FeCo2B (Pnma, no. 62), dilute solid solution of lithium
functional: r²SCAN
heat of solution of Li: -0.05 eV
heat of solution of Li at saturation: -0.05 eV
change of volume by one atom of Li: -0.9 Å³

La2YAs2 (R-3m, no. 166)
functional: r²SCAN
bulk modulus: 50 GPa

PbZr2O2 (I4/mmm, no. 139), phosphorus interstitial defect (P_i)
functional: r²SCAN
volume that one added P atom takes up: 29.3 Å³
change of the cell's net moment with one P atom added: 1.38 μB

Ca2OsAl3 (P63/mmc, no. 194)
functional: r²SCAN
net moment: 0.00 μB per atom

Zr2Se2S(001) surface (C2/m, no. 12)
functional: r²SCAN
work function: 3.34 eV

Ba3Dy2O6 (I4/mmm, no. 139)
functional: r²SCAN
depth of the self-trapped hole's level: 1.38 eV
hole self-trapping energy: 0.448 eV

magnesite (MgCO3) (R-3c, no. 167)
functional: r2SCAN+U
bulk modulus: 117 GPa
observed: bulk modulus 117 GPa

Dy5Si2BO13 (P21/m)
functional: HSE06
remark: 4f levels left out
calculated least direct gap: 6.43 eV
calculated band gap with spin-orbit coupling: 6.40 eV

SrZnO2 (Pnma, no. 62), strontium monovacancy (VSr)
functional: the study of a defect (r2SCAN, against HSE06's band edges)
defect's formation energy in mid-gap, under the growth that favours it: 1.35 eV

Ba3Cu11 (Immm, no. 71)
functional: r2SCAN+rVV10
remark: with most of the surface rearranged
elongation of the equilibrium shape: 1.02
flatness of the equilibrium shape: 1.102
mean surface energy of the equilibrium shape: 0.97 J/m²
formation energy of a 5 nm particle: 0.178 eV per atom
sphericity of the equilibrium shape: 0.95

OsSbTe (P21/c, no. 14)
functional: r²SCAN
calculated band gap: 1.11 eV

alpha-Ga2O3 (R-3c), neutral O vacancy
functional: r2SCAN with the RPA's correction
energy of a vacancy of O with the RPA's correction: 5.32 eV

Ca2MnF6 (P42/mnm)
functional: r2SCAN+U+rVV10
shear modulus: 22 GPa
Young's modulus: 60 GPa

Mn3Ni9Ga4 (P4/mmm, no. 123)
functional: r²SCAN
energy of formation: -0.35 eV per atom

Ba3MnNb2O9 (P-3m1, no. 164)
functional: r2SCAN+U
volume: 14.1 Å³ per atom
observed: volume 13.93 Å³/atom (diffraction)

ZrNi2Rh (Cmcm, no. 63)
functional: r²SCAN
density: 9.41 g/cm³
energy above competing phases: 13 meV/atom
cohesive energy: 5.65 eV/atom
states at Fermi level: 0.63 per eV per atom

Ca2Fe2Ni15(0001) surface (R-3m, no. 166)
functional: r²SCAN
remark: on the CaNi3 side of (0001), next to Ca and Ni
barrier to splitting adsorbed H2O in r2SCAN: 0.31 eV
transition-state energy for splitting H2O in r2SCAN: -0.43 eV
energy of H2O's fragments side by side in r2SCAN: -2.32 eV

eta-Ti4Zn2N
functional: r2SCAN+rVV10
bulk modulus: 159 GPa

Ca7Sn16NbO32 (Cm)
functional: r²SCAN
bulk modulus: 76 GPa

Ba4GeO (C2/c, no. 15)
functional: r²SCAN
density: 3.99 g/cm³
energy above competing phases: 78 meV/atom
cohesive energy: 3.66 eV/atom
states at Fermi level: 0.38 per eV per atom

Sr2MgUO6 (P21/c)
functional: r²SCAN
shear modulus: 58 GPa
Young's modulus: 149 GPa

Ho3Pd7Si4 (C2/m, no. 12)
functional: r²SCAN
density: 9.54 g/cm³
energy above competing phases: 24 meV/atom
states at Fermi level: 0.42 per eV per atom

Tb2Ta2C3 (R-3m)
functional: r²SCAN
density: 11.16 g/cm³
states at Fermi level: 0.332 per eV per atom

μ-Mo6Co7(10-14) surface
functional: r²SCAN
work function: 4.32 eV